Simulation summary

According to DFT-PBEsol, Au$_{5}$Mo (Cmmm, orthorhombic) (remark: not the ground state; without LO-TO splitting) has a highest zone-center phonon of 169 cm-1. According to HSE06+D3, C7H9NO2S (P1) (at 2 GPa) has a volume of 8.6 Å³/atom. In the lab, C7H9NO2S (P1) at ambient pressure shows a volume of 10.14 Å³/atom (295 K, diffraction).